Calculated properties

DFT (PBEsol) gives BaCuSb in P63/mmc a calculated band gap of 0.0 eV.
WC predicts that Ga8P2As4BiSb in I-42m, tetragonal has a calculated band gap of 0.0 eV.
HISS gives Cu3W13 intermetallic in Amm2, orthorhombic a calculated band gap of 0.0 eV.
DFT (PBEsol) predicts that the rubidium uranium oxide Rb2UO4 in I4/mmm, tetragonal has a calculated band gap of 1.9 eV.
HSE06 hybrid DFT gives Rh7Cd intermetallic in Fm-3m, cubic (at the lattice parameters of Rh7In) a calculated band gap of 0.0 eV.
HSEsol predicts that the indium gallium antimonide In3GaSb4 in I-42m, tetragonal has a calculated band gap of 0.2 eV.
HSE06 hybrid DFT predicts that the titanium bismuth antimonide Ti2BiSb3 in Fmm2, orthorhombic (ε_biax = -0.5% in the (001) plane) has a calculated band gap of 0.0 eV.
HSE06 hybrid DFT gives the zirconium tantalum selenide Zr3TaSe8 in C2/m, monoclinic a calculated band gap of 0.0 eV.
HSE06 hybrid DFT predicts that α-UH2O4 (ε_biax = +3% in the (100) plane) has a calculated band gap of 4.0 eV.
M05 gives AlCuSSe in P1, triclinic (58% unlike-species pairs, P1 ordering) a calculated band gap of 3.8 eV.
mBJ gives coesite (SiO2) in C2/c, monoclinic (-2.4% [001] uniaxial strain, lateral dimensions fixed) (remark: doubtful: a label or description may not fit the structure that was computed) a calculated band gap of 8.2 eV. As measured, unstrained SiO2 (P3121) has a band gap of 8.6 eV (XPS valence edge plus core-level electron energy loss onset).
r²SCANh predicts that SiHF3 in P63, hexagonal (under 8 GPa) has a calculated band gap of 10.3 eV.
HSE06@PBE predicts that wurtzite MgSe (-0.75% [1-100] uniaxial strain) has a calculated band gap of 3.6 eV. In the lab, unstrained MgSe (zincblende, F-43m) shows a band gap of 4.0 eV.
HSE06 hybrid DFT predicts that Au3InSbBi in P21/m, monoclinic has a calculated band gap of 0.0 eV.
sX-LDA gives NaLiSc2S4 in P3m1 (-1.5% biaxial strain in the (0001) plane) a calculated band gap of 2.1 eV.
TASK predicts that ε-W2C has a calculated band gap of 0.0 eV. Measurements on W2C (orthorhombic, Pbcn) find a band gap of 0 eV (metallic, no gap).